{"compound": "Nd2O2Te", "space_group": "I4/mmm", "method": "SevenNet-l3i5 (machine-learned potential)", "mean atomic volume [Å³/atom]": 21.6, "experiment": "volume 20.75 Å³/atom (diffraction)"}